tau-boride Sc₂Ni₂₁B₆ by r2SCAN => cell volume per atom 10 A^3/atom [measured: volume = 10.25 Å³/atom (293 K, diffraction)]
tetragonal SrMo₂Si₂C in P4/mmm by r2SCAN => cell volume per atom 17 A^3/atom